vdW-DF3-opt2 run on GeSb2As2Te4 (P3m1) finished: volume = 28.3 Å³ per atom
DFT-r2SCAN run on cubic ordered Mg₀.₂₅Zn₀.₇₅Te (P4̄3m) finished: volume = 29.9 Å³ per atom
HSEsol run on monoclinic potassium hexabromoplatinate (P2₁/c) finished: volume = 30.2 Å³ per atom [measured: K2PtBr6 (Fm-3m): volume = 30.80 Å³/atom (diffraction)]
r2SCAN+U run on orthorhombic FeLi₃O₄ (Pmn2₁) finished: volume = 10.3 Å³ per atom
DFT-PBE run on Eu(OH)Cl (P3m1) finished: volume = 19.0 Å³ per atom
DFT-r2SCAN run on tetragonal CoSiZr (P4/nmm) finished: volume = 14.9 Å³ per atom
DFT-r2SCAN run on monoclinic Li₂O₃Re (C2/m) finished: volume = 8.7 Å³ per atom [measured: Li2O3Re (R3c): volume = 8.79 Å³/atom (diffraction)]
DFT-PBE run on cubic LiPd (Fd3̄m) finished: volume = 14.7 Å³ per atom [measured: LiPd (P-6m2): volume = 13.76 Å³/atom (diffraction)]
r2SCAN+rVV10 run on orthorhombic F₃LiSr (Pnma) finished: volume = 11.4 Å³ per atom
r2SCAN+rVV10 run on InNbO4 (P2/c) finished: volume = 12.0 Å³ per atom [measured: volume = 11.96 Å³/atom (diffraction)]
DFT-r2SCAN run on rhombohedral As₆Cr₆TeZn (R3m) finished: volume = 18.1 Å³ per atom
r2SCAN+U run on KCuNiF6 (P4/nmm) finished: volume = 12.9 Å³ per atom
r2SCAN+U run on triclinic FeLiO₈V₂Zn (P1) finished: volume = 12.3 Å³ per atom
DFT-r2SCAN run on orthorhombic Cs₂Fe₂O₃Se (Pnc2) finished: volume = 22.5 Å³ per atom
DFT-r2SCAN run on tetragonal Fe₂HfP₂ (I4/mmm) finished: volume = 12.4 Å³ per atom
DFT-PBE run on tetragonal B₂Os₄ReTaW₂ (P4/mbm) finished: volume = 13.5 Å³ per atom
DFT-r2SCAN run on orthorhombic Ag₂MgTmZn₂ (C222₁) finished: volume = 18.3 Å³ per atom
DFT-r2SCAN run on monoclinic BeHo₅Ni₃ (C2/m) finished: volume = 20.9 Å³ per atom
rev-vdW-DF2 run on PNCl2 (Ama2) finished: volume = 22.2 Å³ per atom [measured: PNCl2 (Pnma): volume = 23.65 Å³/atom (diffraction)]
r2SCAN+U run on tetragonal CsFe₃O₄ (P4̄2c) finished: volume = 21.0 Å³ per atom
DFT-PBE run on cubic IK₃O (Pm3̄m) finished: volume = 31.1 Å³ per atom [measured: volume = 29.49 Å³/atom (diffraction)]
DFT-r2SCAN run on Ra2BaMoO6 (I4/m) finished: volume = 17.4 Å³ per atom
DFT-r2SCAN run on tetragonal BrCY₂ (I4₁/amd) finished: volume = 20.6 Å³ per atom
DFT-PBE run on orthorhombic CrHO₂Sr (C222₁) finished: volume = 11.8 Å³ per atom